1. CoYC<sub>2</sub> [Amm2, #38]: DFT (r2SCAN) calculated band gap E<sub>g</sub> 0.0 eV
2. CdRuCaH<sub>6</sub> [F-43m, #216]: hybrid DFT (HSE06) calculated band gap E<sub>g</sub> 4.1 eV
3. IrRhCu<sub>2</sub>O<sub>4</sub> [R-3m, #166]: DFT (r2SCAN) density 8.42 g/cm^3, E<sub>compound</sub> − E<sub>competing</sub> phases 94 meV per atom, E<sub>coh</sub> 4.64 eV per atom
4. beta-Li<sub>3</sub>N [P6<sub>3</sub>/mmc, #194]: r2SCAN+rVV10 magnetic moment per atom 0.0 μ_B/atom
5. crystal of ZnTe grown under hydrogen at 10^0 bar, anion share 0 and a temperature of 320 °C, with phosphorus doping of 10^17.5 per cm³: VASP (PBEsol) log10 of the p-type carrier density in 1/cm³ 17.42, log₁₀ solid solubility (cm⁻³) 19.14, solute supersaturation Δμ -0.395 eV
6. CaTaSbO6 [P312]: DFT (r2SCAN) hydrogenic donor ionization energy E<sub>D</sub> 84.66 meV, hydrogenic donor radius 6.6 Å, static permittivity ε<sub>s</sub> in the screened Coulomb potential of a point charge 13.2
7. CuAlO<sub>2</sub> doped with magnesium (10^20.3 atoms/cm³) and silver (10^16 atoms/cm³) at a growth temperature of 1100 °C, an anion share of 1 and a copper share of 0.9: our DFT code (r2SCAN) (remark: in holes, at the solubility limit) log₁₀ of the upper limit on doping in cm⁻³ 20.69
8. LaCaH<sub>5</sub> [P4/mmm, #123], element: H, temperature: 600, vacancies: 2: PET-MAD, by classical dynamics log10 of the H tracer diffusion coefficient (or its upper bound) at 600 K with 2% H vacancies, from MD with a universal interatomic potential -5.60 cm²/s, log₁₀ of the MD-simulated 600 K H ionic conductivity σ (H vacancy fraction 2%, universal MLIP, may be an upper limit) -0.17 S/cm, E<sub>a</sub> for H diffusion (2% H-site vacancies, uMLIP-MD) 0.36 eV
9. Hf2CoCuGe2 [P3m1]: DFT (r2SCAN) V/N 16 Å³/atom
10. ZrTeI [Pmn2<sub>1</sub>, #31]: r2SCAN+rVV10 V/N 32 Å³/atom
11. PaNiTe [P4/nmm, #129]: DFT (r2SCAN) (remark: the magnetic order is undecided) largest site-resolved magnetic moment 0.49 μB, μ_0M_s 0.00 T, modulus of the electron spin polarization P(E<sub>F</sub>) 0.0 %, energy advantage of parallel spin alignment over the best alternative arrangement 0.0 meV per magnetic atom
12. LuNa<sub>3</sub>Br<sub>6</sub> [P2<sub>1</sub>/c, #14]: r2SCAN+rVV10 density 4.28 g/cm^3, E<sub>compound</sub> − E<sub>competing</sub> phases 8 meV per atom, E<sub>coh</sub> 3.58 eV per atom
13. CdEr<sub>2</sub>S<sub>4</sub> spinel: DFT (r2SCAN) formation energy -2.0 eV per atom
14. Tl<sub>2</sub>SeO<sub>3</sub> [P-3m1, #164]: hybrid DFT (HSE06) calculated smallest direct gap 3.40 eV
15. MgBrCl [P-3m1, #164]: DD-RSH-CAM with spin-orbit coupling calculated DD-RSH-CAM minimum direct gap minus fundamental gap 0.00 eV
16. Pt on Ru(0001) at 250 °C and 10000 Pa with +2% applied strain: our DFT code (PBE) (remark: counted from water less hydrogen) ΔE_O 1.84 eV
17. Al<sub>8</sub>LaSr<sub>3</sub> [P4mm, #99]: a learned potential, which relaxed it where DFT didn't average atomic volume at the MLIP-relaxed geometry 25.37 Å³/atom, ΔE<sub>f</sub> (MLIP-only relaxation) -0.310 eV per atom, energy above hull after MLIP-only relaxation 54 meV per atom
18. RbCl [Pm-3m]: hybrid DFT (HSE06) calculated smallest direct gap 6.59 eV [observed: RbCl (NaCl type, Fm-3m): band gap 8.2 eV]
19. Ba2BiNbO6 [Fm-3m]: DFT (r2SCAN) formation energy -2.7 eV per atom
20. CsInI2 [R-3m, rhombohedral]: r2SCAN+rVV10 magnetic moment per atom 0.0 μ_B/atom
21. InBeF<sub>5</sub> [C2/c, #15]: r2SCAN+rVV10 calculated band gap E<sub>g</sub> 6.2 eV
22. Ti<sub>4</sub>YNd<sub>3</sub>O<sub>14</sub> [R-3m, #166]: hybrid DFT (HSE06) (remark: 4f levels left out) calculated band gap E<sub>g</sub> 4.5 eV
23. H|Ge1Si1|H at +0.45% strain with 15×10¹² electrons per cm²: Quantum ESPRESSO (PBE, charged gate) ΔE<sub>g</sub> (Stark) 23 meV
24. delafossite CuLaO<sub>2</sub>: DFT (r2SCAN) incompressibility 108 GPa, shear modulus G 27 GPa, elastic modulus (E) 75 GPa [observed: bulk modulus 154 GPa (delafossite, powder, 298 K, 3rd-order Birch-Murnaghan fit, high-pressure XRD)]
25. H2N–Si(O)–O–Si(NH)–OH dimers: Quantum ESPRESSO (PBE, equivalent core) N(1s) core-electron binding energy shift 0.45 eV, Si 2p binding energy shift of the right atom 1.91 eV
26. LaPtGe3 [I4mm], interstitial H: DFT (r2SCAN) binding energy of a single interstitial H atom -0.80 eV, lattice volume expansion due to a single hydrogen interstitial 4.7 Å^3, ΔM<sub>tot</sub> of the cell on adding one H atom 0.00 μB
27. cubic YOF [F-43m, #216]: PBEsol ΔSCF, scaled to measurement estimated lowest 4f→5d absorption energy of Ce³⁺ 3.53 eV
28. CoCeC<sub>2</sub> [Amm2, #38]: DFT (r2SCAN) formation energy -0.3 eV per atom
29. Si: the Si(001) surface with 1 B, 1 P and 1 H added, and 1 Si removed, structure b841d4: our DFT code (PBEsol) E − E<sub>start</sub> -0.20 eV
30. β-MoGe<sub>2</sub>, (1 0 3) slab: DFT-PBE surface energy 1.5 J m-2
31. L12 Pb<sub>3</sub>Na, (1 1 0) slab: r2SCAN+rVV10 work function Φ 3.8 eV
32. PdLa [Fm-3m, #225], treated as non-magnetic: DFT (r2SCAN) formation energy -0.8 eV per atom [observed: PdLa (Cmcm): formation enthalpy -150 kJ/mol, or -0.79 eV/atom (298 K, high temperature calorimetry)]